DFT results

crystal & space group & functional & result & expt. \\
\hline
bromellite (BeO) & - & PBEsol, Reuss's bound at 300 K & Reuss bulk modulus at 300 K by PBEsol 207 GPa & bulk modulus = 220.1 GPa (adiabatic) \\
Co5Se6 & R-3 & r2SCAN meta-GGA & density 7.17 g/cm³; energy above competing phases 65 meV/atom; cohesive energy 3.79 eV/atom; states at Fermi level 0.34 per eV per atom & - \\
Si3B4O12 & R3, No. 146 & HSE06 hybrid DFT & calculated band gap 7.87 eV & - \\
Sc8Pt3B6 & Cmmm, No. 65 & r2SCAN meta-GGA & net magnetic moment 0.00 μB/atom & - \\
MnCrO3 & R3, No. 146 & r2SCAN+U & density 5.19 g/cm³ & - \\
HfIr & P4/mmm, No. 123 & r2SCAN meta-GGA & volume 17.3 Å³/atom & - \\
Li10Be2O7 & P-1, No. 2 & DFT (PBE) & formation energy -2.00 eV/atom & - \\
WOsB & Ima2 & r2SCAN meta-GGA & bulk modulus 377 GPa & - \\
NaCoF3 & P21/c, No. 14 & r2SCAN+U & net magnetic moment 0.00 μB/atom & - \\
Ta3Ni3BeB2 & P-62m, No. 189 & r2SCAN meta-GGA & formation energy -0.55 eV/atom & - \\
glaserite-type Cs1.5Na0.5MoO4 & - & HSE06 hybrid DFT & formation energy -2.10 eV/atom & formation enthalpy = -3000 kJ/mol for Cs3Na(MoO4)2 (glaserite type, powder, 298.15 K, solution calorimetry in 2 M HNO3) \\
KNi2Be4As2 & P4/mmm, No. 123 & DFT (PBEsol) & density 4.47 g/cm³; states at Fermi level 0.27 per eV per atom & - \\
CaFeSi & P4/nmm, No. 129 & r2SCAN meta-GGA & formation energy -0.37 eV/atom & - \\
Ti2TaSi6 & Cmcm, No. 63 & r2SCAN meta-GGA & net magnetic moment 0.00 μB/atom & - \\
GdPtAs & P-6m2, No. 187 & r2SCAN meta-GGA & formation energy -1.35 eV/atom & - \\
Cs3SbS4 & Pnma, No. 62 & r2SCAN+rVV10 & density 3.77 g/cm³; energy above competing phases -70 meV/atom; cohesive energy 3.31 eV/atom & - \\